Calculated properties

We ran HSE06 hybrid DFT on BiMn2O5 in Pbam (on the r2SCAN+D4 structure) (remark: on the structure from r²SCAN+D4) and found that its ε_inf is 6.35.

When monoclinic Pb2NbO8Se2Cl in P21 is calculated with B3LYP (remark: it relaxed far from the starting structure), the cell volume per atom is 18.1 A^3/atom. Measurements on it find a volume of 16.40 Å³/atom (293 K, diffraction).

We ran r2SCAN+D4 on CsGdHgSe3 in Cmcm and found that its lattice parameter along the a axis is 4.287 Å, its b-axis lattice constant is 15.961 Å and its c lattice constant is 11.135 Å. As measured, it has a = 4.276, b = 15.877, c = 11.114 Å (153 K, diffraction, on the paper's own axes).

When zircon-type ytterbium orthovanadate is calculated with vdW-DF2, the magnetic moment per atom is 0.17 μB/atom.

When rock-salt sodium fluoride is calculated with BLYP, the shear modulus of a randomly oriented polycrystal is 29.5 GPa, the E_iso is 72.5 GPa, the ν (polycrystalline) is 0.228, the elastic stiffness c11 is 88.4 GPa, the elastic stiffness c12 is 22.4 GPa and the elastic stiffness c13 is 22.4 GPa. Measurements on it find a shear modulus of 30.7 GPa, a Young's modulus of 77 GPa (polycrystal, 298 K), a Poisson's ratio of 0.236 (isotropic average of measured elastic constants), a C11 of 97 GPa and a C12 of 23.8 GPa (NaCl type, single crystal, 300 K, adiabatic).

When beta-potassium hexafluoroaluminate is calculated with GGA-PBEsol, the cell volume per atom is 15.2 A^3/atom.

When rock-salt KCl in Fm-3m is calculated with r2SCAN meta-GGA, the zone-centre transverse optical phonon frequency is 145 1/cm. Experiment gives it a zone-centre TO phonon of 141 cm⁻¹ (NaCl structure, 300 K, inelastic neutron scattering).

We ran revTPSS on B1 magnesium sulfide and found that its cell volume per atom is 17.7 A^3/atom. As measured, it has a volume of 17.61 Å³/atom (diffraction).

We ran PBE0 on yellow-phase cesium tin iodide in Pnma and found that its theoretical minimum direct band gap is 3.47 eV.

When chalcopyrite copper aluminum disulfide is calculated with B3LYP, the lattice parameter along the a axis is 5.418 Å and the c lattice constant is 10.590 Å. In experiments on it, a = 5.334, c = 10.444 Å.

When honeycomb sodium iridate is calculated with HSE06+D3, the μ_spin(Ir) is 0.49 μ_B. Experiment gives it an ordered moment of 0.22 μB (for Ir, zigzag order, neutron diffraction).

When terbium iron garnet (Tb3Fe5O12) is calculated with vdW-DF2, the shear modulus of a randomly oriented polycrystal is 64.6 GPa, the E_iso is 168 GPa, the ν (polycrystalline) is 0.299, the elastic stiffness c11 is 225 GPa, the elastic stiffness c12 is 96.5 GPa and the elastic stiffness c13 is 96.5 GPa.

When YAlO3 in Pnma is calculated with HSEsol, the theoretical minimum direct band gap is 7.44 eV.

We ran MS2 on siderite (FeCO3) in R-3c and found that its bulk modulus B0 is 166 GPa. In the lab, it shows a bulk modulus of 117 GPa.

When α-dysprosium is calculated with BEEF-vdW, the shear modulus of a randomly oriented polycrystal is 25.6 GPa, the E_iso is 63.9 GPa, the ν (polycrystalline) is 0.249, the elastic stiffness c11 is 72.8 GPa, the elastic stiffness c12 is 22.4 GPa and the elastic stiffness c13 is 26.6 GPa. Experiment gives it a shear modulus of 24.7 GPa (CRC handbook value), a Young's modulus of 63.4 GPa (polycrystal, 298 K), a Poisson's ratio of 0.238 (hcp), a C11 of 74.66 GPa (α, hcp, single crystal, 298 K, adiabatic), a C12 of 25.5 GPa (hexagonal, single crystal, 298 K) and a C13 of 22.33 GPa (α, hcp, single crystal, 298 K, adiabatic).

We ran AM05 on forsterite (Mg2SiO4) in Pnma and found that its elastic stiffness c33 is 305 GPa, its elastic stiffness c44 is 76.0 GPa and its elastic stiffness c66 is 63.2 GPa.

When galena (lead(II) sulfide) in Fm-3m is calculated with GGA-PBE, the lattice parameter along the a axis is 6.008 Å. Experiment gives it a = 5.94 Å (300 K).

We ran revTPSS on Cs2PdSe8 in I41/acd and found that its lattice parameter along the a axis is 15.204 Å and its c lattice constant is 13.191 Å.

When cubic zirconium(IV) nitride is calculated with HSE06+D3, the theoretical bandgap energy is 1.60 eV. In experiments on it, the band gap is 1.6 eV (cubic Th3P4 type, direct; spectroscopy combined with theory, soft X-ray spectroscopy).

When hauerite (manganese disulfide) is calculated with vdW-DF3-opt2, the elastic stiffness c33 is 362 GPa, the elastic stiffness c44 is 79.8 GPa and the elastic stiffness c66 is 79.8 GPa.

We ran GGA-PBEsol on rhombohedral YbNaS2 in R-3m and found that its μ_spin(Yb) is 0.51 μ_B.

When monoclinic tungsten tetrachloride in C2/m is calculated with SCAN, the lattice parameter along the a axis is 12.112 Å, the b-axis lattice constant is 6.441 Å, the c lattice constant is 8.192 Å and the ∠(a, c) is 130.88 deg. Experimentally, it has a = 11.782, b = 6.475, c = 8.062 Å (single crystal, single-crystal X-ray diffraction, on the paper's own axes).

We ran r2SCAN+rVV10 on defect chalcopyrite zinc thiogallate in I-4 and found that its theoretical bandgap energy is 2.95 eV.

When orthorhombic PdAg2O2 in Immm is calculated with DFT-LDA, the cell volume per atom is 12.8 A^3/atom. In experiments on it, the volume is 13.56 Å³/atom (diffraction).

When orthorhombic potassium trihydrogen selenite in Pbcn (at the r2SCAN+rVV10 geometry) is calculated with r2SCAN+rVV10 with independent particles and HSE06's gap, where absorption reaches 1 per μm, the theoretical Eg,opt is 6.13 eV. Measurements on it find an optical gap of 4.9 eV (single crystal, 298 K, approximate value, optical absorption edge).

When PrScO3 in Pnma is calculated with rev-vdW-DF2, the cell volume per atom is 13.1 A^3/atom. When it is measured, the volume is 13.01 Å³/atom (298 K, diffraction).

When KDP-type ammonium dihydrogen arsenate is calculated with HSEsol, the ε_inf is 2.38.

When alpha-diniobium carbide in Pnma is calculated with rVV10, the lattice parameter along the a axis is 11.044 Å, the b-axis lattice constant is 3.117 Å and the c lattice constant is 5.015 Å.

We ran revPBE on AlB2-type erbium disilicide and found that its lattice parameter along the a axis is 4.117 Å and its c lattice constant is 3.904 Å. Experiment gives it a = 3.78 Å (hexagonal).

We ran rVV10 on rock-salt strontium selenide in Fm-3m and found that its cell volume per atom is 31.3 A^3/atom. In experiments on it, the volume is 30.23 Å³/atom (diffraction).

When V2Ta Laves phase in Fd-3m is calculated with PET-MAD, Reuss's bound at 300 K, on a structure that the potential relaxed and DFT didn't, the bulk modulus B0 is 169 GPa. As measured, V2Ta (Fd-3m) has a bulk modulus of 200 GPa (C15, at low temperatures).

When KB3O5 in P21/c is calculated with rVV10, the lattice parameter along the a axis is 9.274 Å, the b-axis lattice constant is 6.680 Å, the c lattice constant is 21.127 Å and the ∠(a, c) is 94.89 deg.